LaAuSb (P63/mmc): calculated and measured properties

Lattice constant a. Calculations give 4.68 Å with r²SCAN. Measurements give 4.638 Å (YPtAs-type hexagonal, 298 K, synchrotron powder XRD) and 4.638 Å (295 K, diffraction).

Volume. Calculations give 25.92 Å³/atom with GGA-PBEsol, 27.12 Å³/atom with r²SCAN, 26.65 Å³/atom with r2SCAN+rVV10 and 26.99 Å³/atom with PET-MAD-S 1.6 (machine-learned potential). In the lab it is 26.13 Å³/atom (295 K, diffraction).

Lattice constant c. Calculations give 17.12 Å with r²SCAN. Experiment gives 16.831 Å (YPtAs-type hexagonal, 298 K, synchrotron powder XRD).